Calculated properties

formula & space group & system & measured & theory & remark & top optical phonon [cm-1] \\
\hline
In$_{3}$Al$_{2}$P$_{3}$As$_{2}$ & Imm2 & (001) in-plane biaxial strain of +1% & - & PET-MAD-S 1.6 (machine-learned potential) & without LO-TO splitting & 416 \\
PtNi$_{5}$ & P-6m2 & (0001) in-plane biaxial strain of +1.5% & - & GGA-PBEsol & without LO-TO splitting & 293 \\
AgLa$_{2}$Y & I-4m2 & cell parameters taken from MgLa$_{2}$Y & - & GGA-PBEsol & without LO-TO splitting & 111 \\
Co$_{2}$HfSi$_{2}$ & I4/mmm & - & - & HSE12s & without LO-TO splitting & 534 \\
MgHg$_{2}$ZnTe$_{4}$ & Pmm2 & - & - & r²SCAN & without LO-TO splitting & 250 \\
AgHg$_{2}$GaS$_{4}$ & I-42m & +2% (001) biaxial strain, out-of-plane dimension fixed & - & PET-OMat-S (machine-learned potential) & without LO-TO splitting & 291 \\
CsRbAuF$_{6}$ & Cm & (010) in-plane biaxial strain of +3% & - & r²SCAN & without LO-TO splitting & 575 \\
La3YBi4 & Cmmm & +4.5% shear strain between [100] and [001] & - & PET-OMat-S (machine-learned potential) & without LO-TO splitting & 144 \\
Sr$_{4}$Te$_{3}$ & R-3m & uniaxial strain ∥ [11-20]: +2% & - & r²SCAN & without LO-TO splitting & 149 \\
orthorhombic AgCNS & - & - & AgCNS (C2/c): highest zone-centre phonon = 2150 cm⁻¹ (powder, Raman) & GGA-PBEsol & without LO-TO splitting & 2144 \\
InAsO$_{4}$ & I4$_{1}$/a & - & - & PET-OMAD-S (machine-learned potential) & without LO-TO splitting & 771 \\
La$_{2}$ScZn & P4mm & - & - & PET-OMat-S (machine-learned potential) & without LO-TO splitting & 166 \\